Simulation summary

AgReO4 (I4_1/a) was studied in HSE06, where its calculated direct band gap equals 3.73 eV.

the RhPtGe (1 0 0) surface (Pnma) was studied in r2SCAN, where its surface formation energy equals 1.57 J/m2.

Within DD-r2SCANH with spin-orbit coupling, CdAlCl4 (P-1) is found to have a difference between the lowest direct and fundamental band gaps (E_dir − Eg) in DD-r2SCANH of 0.30 eV.

Within r2SCAN, PdZr2SnTe2 (P-4m2) is found to have a ρ_calc of 8.00 g/cm3, a formation energy with respect to competing phases of 172 meV atom⁻¹, a cohesive energy of the solid of 4.67 eV/atom and a DOS at the Fermi level of 0.51 per eV per atom.

Li2TeO4 (P2/c) was studied in r2SCAN, where its mean atomic volume equals 10.7 Å³ per atom. When Li2TeO4 (P4122) is measured, the volume is 10.82 Å³/atom (diffraction).

Within PBE, the Ba3Mg4Si4 (0 0 1) surface (I4/mmm) is found to have a surface formation energy of 0.26 J/m2.

the MgPd2Tl (1 1 0) surface (Fm-3m) was studied in r2SCAN+rVV10, where its surface formation energy equals 1.14 J/m2.

ZrAu2Hg (Fm-3m) was studied in r2SCAN, where its E_f equals -0.39 eV/atom.

SnS, doped with 10^17.5 cm⁻³ Na, grown at 350 °C with anion share 1 was studied in VASP (PBEsol with hybrid band edges) (remark: in holes, at the solubility limit), where its log₁₀(doping limit/cm⁻³) equals 19.86.

ZnTe with 10% CdTe, doped with 10^20 cm⁻³ P, grown at 950 °C with anion share 0.4 and 10^−1 bar of hydrogen, annealed at 400 °C was studied in VASP (PBEsol), where its log10 of the hole concentration in cm⁻³ equals 20.00, its acceptor level above the valence band maximum equals 0.0452 eV, its log10 of the compensating charge concentration in cm⁻³ equals 15.13 and its solute supersaturation Δμ equals -0.0541 eV.

Within r2SCAN, NdIr3B2 (P6/mmm) (remark: 4f moments left out) is found to have a magnetic moment of 0.00 μB per atom.

fourfold vacancy beside Al and Mg in HfO2 at Δμ(O) = −2 eV was studied in VASP (PBEsol, Makov-Payne), where its thermal depth of the first trapped electron equals 0.249 eV, its E_relax for the first trapped electron equals 1.11 eV and its effective correlation energy U_eff equals 0.241 eV.